tetragonal Bi1 I1 O2 Zn1 [P4mm, tetragonal] | HSE | calculated energy band gap: 2.81 eV
hexagonal Li5 Si1 Zn2 [P-6m2, hexagonal] | GGA-PBE | crystallographic density D_x: 2.40 g/cm3 | E_hull (compound itself excluded from the hull): 106 meV/atom | cohesion energy: 1.99 eV per atom | density of states at the Fermi energy: 0.46 per eV per atom
Cu2WO4 [Fmm2] | r²SCAN | ΔE_f: -1.49 eV per atom
KNiCoF6 [P2/m], double counting: following, kelvin: 600 | PBEsol+DMFT at 600 K, paramagnetic | DMFT bandgap E_g in the PM phase: 5.2 eV | largest long-time local moment (z component, paramagnetic DMFT): 3.8 μ_B | largest DMFT instantaneous on-site magnetic moment (z component): 3.86 μ_B
K2Li2SiO4 [P-1] | r²SCAN | V/N: 13.1 Å³/atom
orthorhombic Ca1 F7 Rb1 Zr1 [Cmcm, orthorhombic] | r²SCAN | crystallographic density D_x: 3.55 g/cm3 | E_hull (compound itself excluded from the hull): -1 meV/atom | cohesion energy: 5.43 eV per atom
orthorhombic Ca1 S4 Sc2 [Pnma, orthorhombic] | r²SCAN | magnetization M: 0.00 μB per atom
alpha-GeSe [Pnma, orthorhombic] | HSE06 with spin-orbit coupling | bandgap calculated using HSE06 with SOC: 1.34 eV | HSE06 spin splitting at the valence band maximum: 0.000 meV | VBM Rashba splitting coefficient calculated with HSE06: 0.00 eV Å | CB-edge spin splitting Δ_c from HSE06: 0.000 meV | Rashba spin-orbit coupling parameter at the bottom of the conduction band in HSE06: 0.00 eV Å | valley splitting Δ_v of the valence band edge at the HSE06 level: 0.000 meV; vs experiment: band gap = 1.13 eV (single crystal, room-temperature absorption)
tetragonal La1 Ni1 Si1 [I4_1md, tetragonal] | r²SCAN | elastic shear modulus: 34 GPa | modulus of elasticity: 92 GPa
chalcopyrite MgSiAs2 | HSE | calculated direct gap E_g^dir: 1.81 eV; vs experiment: band gap = 1.83 eV
NdC4SeBr [Pm] | r2SCAN+rVV10 | elastic shear modulus: 32 GPa | modulus of elasticity: 82 GPa
monoclinic Ag4 Na2 S3 [C2/m, monoclinic] | r²SCAN | crystallographic density D_x: 5.23 g/cm3 | E_hull (compound itself excluded from the hull): 32 meV/atom | cohesion energy: 3.02 eV per atom
hexagonal Ba1 F1 In1 O2 [P-6m2, hexagonal] | HSE | calculated direct gap E_g^dir: 4.11 eV
trigonal Ca1 I1 La1 O6 [P-31c, trigonal] | GGA-PBE | crystallographic density D_x: 4.89 g/cm3 | cohesion energy: 4.72 eV per atom
Tl3Cr(O2)4 [I-42m] | r2SCAN+U | ΔE_f: -0.75 eV per atom
Hg3Te2I2 [I213] | r²SCAN | V/N: 37.2 Å³/atom; vs experiment: Hg3Te2I2 (C2/c): volume = 34.77 Å³/atom (diffraction)